Simulation summary

Al2Mo5 (space group C2/m); PET-OMAD-S (machine-learned potential); V/N 15 Å3/atom
C7H10O5 (space group P2_1), at 6 GPa; DFT (LDA); CBM effective mass 4.17 mₑ
Mg2Zn3Te2O3 (space group P1); DFT (r2SCAN); E_form -1.4 eV per atom
C10H6Se2 (space group P-1), at 0.5 GPa; SevenNet-l3i5+D3(BJ) (machine-learned potential) (remark: doubtful: it relaxed to a cell whose proportions differ from the given one's by over 8%); V/N 12 Å3/atom; vs experiment: C10H6Se2 (P-1) at ambient pressure: volume 12.25 Å³/atom (298 K, diffraction)
Co7Ni (space group P-6m2); MACE-MPA-0 (machine-learned potential); G_Hill 98.01 GPa; Young's modulus E in the Hill approximation 254.1 GPa; C11 348.9 GPa; C12 155.0 GPa; C13 113.5 GPa; C33 407.1 GPa
ordered Mg0.2Cd0.4Zn0.4O (space group Cm); HISS; theoretical Eg 2.8 eV
Hf2Pt3 (space group Cmcm), on the lattice of Ti2Pt3; DFT (r2SCAN); density of states within about 0.2 eV of the Fermi energy 0.406 states/eV per atom
AlGa4NP4 (space group P1); DFT (r2SCAN) (remark: doubtful); CBM effective mass 0.35 mₑ
CdCu2O3 (space group Pmmn); DFT-PBEsol; theoretical Eg 0.0 eV
Na2ZnSnSe4 (space group I-42m); SevenNet-0 (machine-learned potential); V/N 25 Å3/atom
ordered ScAs0.5Sb0.5 (space group Fd-3m); hybrid DFT (HSE06); theoretical Eg 0.0 eV
Mn2AuCuN (space group P4/mmm); PBEsol+DMFT; theoretical Eg 0.0 eV
Zn3Ga2Se6 (space group R3), +2% biaxial strain in the (10-10) plane; HSEsol; theoretical Eg 2.0 eV
SrCaTe4 (space group P4/nbm), -0.8% uniaxial strain along [110]; hybrid DFT (HSE06); average Poisson strain 0.111 %
Cd4Sb2Se (space group I4/mmm), on the lattice of Cd4Sb2S; DFT-PBEsol; density of states within about 0.2 eV of the Fermi energy 0.455 states/eV per atom
WOs2Ni (space group P4/mmm), on the lattice of WFe2Ni; PBEsol+SOC; density of states within about 0.2 eV of the Fermi energy 0.390 states/eV per atom; maximum local spin moment 0.000 μB
Nb3GaC2 (space group P6_3/mmc); SevenNet-0 (machine-learned potential); G_Hill 64.19 GPa; Young's modulus E in the Hill approximation 172.9 GPa; C11 261.9 GPa; C12 137.8 GPa; C13 153.8 GPa; C33 286.0 GPa
CuCd2AlTe4 (space group I-42m); AM05; theoretical smallest valence-to-conduction band gap at the same k-point 0.912 eV
TiNbInC (space group P-3m1); OFR2; density of states within about 0.2 eV of the Fermi energy 0.329 states/eV per atom
Cu4Si (space group I4/m), +1% uniaxial strain along [110], other dimensions held; DFT (LDA); theoretical Eg 0.0 eV
Pb3TeSeI2 (space group Cm); hybrid DFT (HSE06); V/N 39 Å3/atom
rutile VO2 (space group P42/mnm); hybrid DFT (HSE06); magnetic moment per atom 0.3 Bohr magnetons per atom
RbY2TlSe4 (space group P-6m2), +1% biaxial strain in the (11-20) plane; DFT-PBEsol; V/N 29 Å3/atom
RbAuH2S2 (space group Pm); DFT (r2SCAN); V/N 22 Å3/atom